{"formula": "Cu2MgSiS3Te", "sg": "#8", "xc": "HISS", "calculated smallest direct gap [eV]": 2.760}
{"formula": "Mg3HgS4", "sg": "#215", "case": "under an applied pressure of 4 GPa", "xc": "PBEsol+D3(BJ)", "calculated smallest direct gap [eV]": 2.096}
{"formula": "SrZnO2", "sg": "#166", "case": "under an applied pressure of 3 GPa", "xc": "HSE", "calculated smallest direct gap [eV]": 4.571, "measured": "SrZnO2 (Pnma): band gap = 3.95 eV (nanostructure, optical absorption edge)"}
{"formula": "W3MoS5Se3", "sg": "#156", "xc": "GFN1-xTB (tight binding)", "remark": "doubtful: it relaxed to a cell whose proportions differ from the given one's by over 8%", "calculated smallest direct gap [eV]": 1.020}
{"formula": "rock salt CdS", "sg": "#225", "case": "-1% uniaxial deformation along [111]", "xc": "PBE0", "calculated smallest direct gap [eV]": 3.163, "measured": "unstrained CdS (wurtzite, P63mc): band gap = 2.45 eV (direct)"}
{"formula": "BaSc2Te4", "sg": "#66", "xc": "MS-B86bl", "calculated smallest direct gap [eV]": 1.853}
{"formula": "GaSeF", "sg": "#12", "xc": "SG4", "calculated smallest direct gap [eV]": 2.166}
{"formula": "TlCl", "sg": "#63", "xc": "HSE06@PBE", "calculated smallest direct gap [eV]": 2.948, "measured": "TlCl (CsCl structure, Pm-3m): smallest direct gap = 3.41 eV (4.2 K, X6+ to X6-)"}
{"formula": "SnSi7", "sg": "#25", "xc": "GGA-PBEsol", "calculated smallest direct gap [eV]": 0.281}
{"formula": "NaAg3Cl2I2", "sg": "#5", "xc": "DD-RSH-CAM+SOC", "calculated smallest direct gap [eV]": 4.111}
{"formula": "half-Heusler TiCoSb", "sg": "F-43m", "case": "+0.8% biaxial strain in the (001) plane", "xc": "LDA", "calculated smallest direct gap [eV]": 1.808}
{"formula": "Lu2S3", "sg": "#70", "case": "in the Y2S3 lattice", "xc": "HSE", "calculated smallest direct gap [eV]": 2.865}
{"formula": "wurtzite BP", "sg": "#186", "case": "-0.8% uniaxial deformation along [0001]", "xc": "vdW-DF3-opt2", "calculated smallest direct gap [eV]": 2.731, "measured": "BP (F-43m): smallest direct gap = 4.25 eV (film, photo- and electroreflectance)"}
{"formula": "CB4Cl6O", "sg": "#160", "case": "under an applied pressure of 1.5 GPa", "xc": "rev-vdW-DF2", "calculated smallest direct gap [eV]": 3.973}
{"formula": "InAlPSb", "sg": "#25", "xc": "TASK", "calculated smallest direct gap [eV]": 1.163}
{"formula": "Cs2Mg2SbBi", "sg": "P4mm", "xc": "RS-DDH", "calculated smallest direct gap [eV]": 1.365}
{"formula": "SrMg4S5", "sg": "#12", "xc": "r²SCAN", "calculated smallest direct gap [eV]": 3.832}
{"formula": "scheelite-type BaWO4", "sg": "#88", "case": "(001) biaxial strain, ε = +2%", "xc": "HSE", "calculated smallest direct gap [eV]": 6.327}
{"formula": "GaAlN2", "sg": "Pmmn", "case": "-2% biaxial strain in the (100) plane", "xc": "MN12-SX", "calculated smallest direct gap [eV]": 4.234}
{"formula": "RbLiTe", "sg": "#187", "xc": "LMBJ", "calculated smallest direct gap [eV]": 3.716}
{"formula": "Cd4MgS5", "sg": "#119", "xc": "r2SCAN+SOC", "calculated smallest direct gap [eV]": 1.877}
{"formula": "Li3PS3", "sg": "#160", "xc": "DD-r2SCANH", "calculated smallest direct gap [eV]": 4.362}
{"formula": "BeHgMg2Te4", "sg": "#160", "xc": "HSE", "calculated smallest direct gap [eV]": 1.671}
{"formula": "Sn2Ge2SSe3", "sg": "#6", "case": "(001)-plane biaxial strain: +3%, cell clamped out of plane", "xc": "r2SCANh+SOC", "calculated smallest direct gap [eV]": 1.687}
{"formula": "KAlS2", "sg": "I-42d", "case": "on the lattice of KAlSe2", "xc": "HSE", "calculated smallest direct gap [eV]": 4.205}
{"formula": "MgZnO2", "sg": "#160", "case": "(0001) biaxial strain, ε = -0.5%", "xc": "HSE", "calculated smallest direct gap [eV]": 3.191, "measured": "MgZnO2 (alloy, P63mc): band gap = 4.5 eV (film)"}
{"formula": "In6PSb5", "sg": "#21", "case": "under an applied pressure of 1 GPa", "xc": "r2SCANh", "calculated smallest direct gap [eV]": 0.636}
{"formula": "β-Bi2Ti4O11", "case": "-1% uniaxial deformation along [010]", "xc": "HSE", "calculated smallest direct gap [eV]": 4.065, "energy relative to the unstrained cell [meV/atom]": 0.949, "uniaxial stress, positive in tension [GPa]": -2.503}
{"formula": "Zn4S2SeTe", "sg": "#6", "xc": "HSE", "calculated smallest direct gap [eV]": 1.971}
{"formula": "MgCdZn2TeSe3", "sg": "#8", "xc": "DD-r2SCANH", "calculated smallest direct gap [eV]": 2.627}
{"formula": "Mo3S2Se3Te", "sg": "Cm", "xc": "HSE06+D3(BJ)", "calculated smallest direct gap [eV]": 1.745}
{"formula": "CO2", "sg": "#5", "xc": "HISS", "calculated smallest direct gap [eV]": 11.51}